{"formula": "MgCd2ZnO4", "sg": "P3m1", "xc": "PBE", "remark": "doubtful: it includes the strain energy of another functional's geometry", "ΔE_f [eV atom⁻¹]": -1.46}
{"formula": "AsSe3Y3", "sg": "R3m", "xc": "PBEsol", "ΔE_f [eV atom⁻¹]": -1.06}
{"formula": "zirconium silicate", "sg": "P-4m2", "xc": "PBEsol", "remark": "doubtful: it includes the strain energy of another functional's geometry", "ΔE_f [eV atom⁻¹]": -2.63, "expt.": "ZrSiO4 (phase not stated): formation enthalpy -2033.4 kJ/mol, or -3.5125 eV/atom (298 K)"}
{"formula": "NaCl-type rubidium bromide", "xc": "r2SCAN", "ΔE_f [eV atom⁻¹]": -2.09, "expt.": "formation enthalpy -394.6 kJ/mol (cubic, 298 K)"}
{"formula": "L12 AuCu3", "xc": "MACE-MPA-0 (machine-learned potential)", "ΔE_f [eV atom⁻¹]": -0.03, "expt.": "formation enthalpy -29 kJ/mol (320 K)"}
{"formula": "Pb2Zn2S3Se", "sg": "P3m1", "xc": "PET-OMat-S (machine-learned potential)", "ΔE_f [eV atom⁻¹]": -0.52}
{"formula": "Rb6ClBr5", "sg": "C2/m", "xc": "SevenNet-l3i5 (machine-learned potential)", "ΔE_f [eV atom⁻¹]": -1.81}
{"formula": "C7GeSn2", "sg": "Imm2", "xc": "PBEsol", "ΔE_f [eV atom⁻¹]": 0.99}
{"formula": "MoNbSe2Te2", "sg": "Pm", "xc": "PBE+D3(BJ)", "ΔE_f [eV atom⁻¹]": -0.51}
{"formula": "potassium iodide", "case": "two-dimensional (2D) nanosheet", "xc": "PBEsol", "ΔE_f [eV atom⁻¹]": -1.57}
{"formula": "Co3Ge2SiW3", "sg": "P-62m", "xc": "LDA", "remark": "doubtful: it includes the strain energy of another functional's geometry", "ΔE_f [eV atom⁻¹]": -0.14}
{"formula": "intermetallic Mo3Ir", "sg": "Pmm2", "xc": "LAK", "remark": "doubtful: it includes the strain energy of another functional's geometry", "ΔE_f [eV atom⁻¹]": 0.11}
{"formula": "cobalt indium germanide (Co4InGe3)", "sg": "R3", "xc": "MACE-MPA-0 (machine-learned potential)", "ΔE_f [eV atom⁻¹]": -0.07}
{"formula": "I2OSr2", "sg": "Cmmm", "xc": "WC", "ΔE_f [eV atom⁻¹]": -2.37}
{"formula": "SnSiO4", "sg": "C2", "xc": "PBE", "ΔE_f [eV atom⁻¹]": -2.04}
{"formula": "tungsten iridium oxide (WIrO6)", "sg": "P4/mmm", "xc": "r2SCAN", "remark": "doubtful: it includes the strain energy of another functional's geometry", "ΔE_f [eV atom⁻¹]": -1.37}
{"formula": "vanadium niobium sulfide (VNbS4)", "case": "two-dimensional (2D) nanosheet", "xc": "LDA", "ΔE_f [eV atom⁻¹]": -1.09}
{"formula": "intermetallic RhCo", "sg": "P-6m2", "xc": "r²SCAN+rVV10", "ΔE_f [eV atom⁻¹]": 0.01}
{"formula": "ReSTe3V", "sg": "P3m1", "xc": "PBE+D3(BJ)", "ΔE_f [eV atom⁻¹]": -0.23}
{"formula": "KGaSSe", "sg": "P3m1", "xc": "optB88-vdW", "remark": "doubtful: it includes the strain energy of another functional's geometry", "ΔE_f [eV atom⁻¹]": -0.28}
{"formula": "ScB3N4", "sg": "Imm2", "xc": "rVV10", "ΔE_f [eV atom⁻¹]": -0.53}
{"formula": "N4SiTi2", "sg": "I-42d", "xc": "PBE", "ΔE_f [eV atom⁻¹]": -1.15}
{"formula": "2H-silver nickelate", "sg": "P63/mmc", "xc": "PBEsol", "ΔE_f [eV atom⁻¹]": -0.63}
{"formula": "C5Ge3Pb2", "sg": "C2", "xc": "LAK", "remark": "doubtful: it includes the strain energy of another functional's geometry", "ΔE_f [eV atom⁻¹]": 0.87}